Compound, Space group, Case, Method, V/N [Å³/atom], experiment
mu-Nb7Co6, -, -, SevenNet-0 (machine-learned potential), 15, -
hcp palladium, No. 194, -, rev-vdW-DF2, 15, Pd (Fm-3m): volume 14.75 Å³/atom (diffraction)
Mo2Si5C7, No. 160, at 4 gigapascals, GFN1-xTB (tight binding), 12, -
tantalum titanium carbide Ta5TiC6, No. 12, -, DFT (PBEsol), 11, -
Bi4SSeTe4, No. 12, at 2 gigapascals, PET-MAD-S 1.6+D3(BJ) (machine-learned potential), 30, -
indium gallium aluminum arsenide In2GaAlAs4, No. 8, -, DFT (PBE), 26, -
MgPb2Zn3S6, P4/mmm, -, PET-MAD-S 1.6 (machine-learned potential), 21, -
Co3Pd2Ni3, Pm, -, DFT (PBE), 12, -
scandium gallium oxide Sc3GaO6, No. 146, -, DFT (PBE), 11, -
molybdenum germanide Mo5Ge3, No. 140, (001) in-plane biaxial strain of +0.8%, DFT (r2SCAN), 15, -
yttrium scandium nitride YScN2, No. 123, -, PET-OMat-S (machine-learned potential), 13, -
titanium molybdenum nitride TiMoN, No. 74, uniaxial [010] strain of +0.5%, PET-OMAD-S (machine-learned potential), 12, -
magnesium cadmium zinc oxide MgCdZn2O4, No. 156, uniaxial [11-20] strain of +0.75%, DFT (PBEsol), 13, -
Cr2Cl3I3, No. 38, -, rev-vdW-DF2, 30, -
magnesium zinc oxide MgZn4O5, No. 8, -, MACE-MPA-0 (machine-learned potential), 12, -
GeSi3O8, C2, -1% biaxial strain in the (001) plane, MACE-MPA-0 (machine-learned potential), 15, -